Simulation summary

1. MgZnO2 (space group R3m), +2% biaxial strain in the (10-10) plane, other dimensions held: PBE0@PBE theoretical band gap 3.90 eV; vs experiment: Mg0.5Zn0.5O (alloy): band gap = 4.5 eV (film, metastable solid solution)
2. sodium yttrium iron oxide (NaY₂FeO₆) (space group No. 148): PBE0 magnetic moment 0.30 μB per atom
3. In₂GaBAs₄ (space group No. 82), under biaxial strain of -1% in the (100) plane: DFT-PBEsol volume 22.1 Å³ per atom
4. PbSnBr2I2 (space group Pm), +1.6% biaxial strain in the (001) plane: rev-vdW-DF2 electron effective mass 0.42 electron masses
5. γ-CuI (space group F-43m), -2% biaxial strain in the (111) plane: GFN1-xTB (tight binding) volume 29.0 Å³ per atom; vs experiment: unstrained CuI (F-43m): volume = 27.74 Å³/atom (diffraction)
6. DyCrTeO₆ (space group No. 163): PBE+U volume 12.7 Å³ per atom
7. SiZrN2 (space group P4/mmm): rev-vdW-DF2 volume 11.4 Å³ per atom
8. yttrium tantalum oxide (YTaO₄) (space group No. 115): DFT-PBEsol volume 11.2 Å³ per atom; vs experiment: YTaO4 (P2/c): volume = 12.25 Å³/atom (diffraction)
9. Na-Zn-Sn compound Na₆ZnSn₂ (space group No. 12), under biaxial strain of -1.6% in the (010) plane: DFT-PBEsol volume 26.8 Å³ per atom; vs experiment: unstrained Na6ZnSn2 (C2/m): volume = 28.26 Å³/atom (293 K, diffraction)
10. lanthanum manganese oxide (La₂Mn₂O₇) (space group No. 36): DFT-r2SCAN largest spin moment on one atom 2.850 μB
11. Ge₂Mo₃C₃Sn₂ (space group No. 156): rev-vdW-DF2 volume 17.6 Å³ per atom
12. barium scandium hafnium oxide (BaSc₂HfO₆) (space group No. 123): MACE-MPA-0 (machine-learned potential) volume 13.3 Å³ per atom
13. wurtzite ZnS (space group No. 186), uniaxial strain ε = -3.6% along [11-20]: DFT-PBE hole mass (harmonic mean over directions) 0.451 m_e; vs experiment: unstrained ZnS (P63mc): hole mass = 0.49 m_e (in the basal plane, top)
14. WZ InP: GFN1-xTB (tight binding) volume 26.7 Å³ per atom; vs experiment: InP (F-43m): volume = 25.27 Å³/atom (diffraction)
15. tin silicide (SnSi₅) (space group No. 156): DFT-r2SCAN shear modulus (Hill average) 57.08 GPa, Young's modulus (Hill average) 139.2 GPa, elastic constant C11 163.9 GPa, elastic constant C12 44.19 GPa, elastic constant C13 36.97 GPa
16. barium titanium tin oxide (Ba₂TiSnO₆) (space group No. 38): optB88-vdW electron effective mass 0.41 electron masses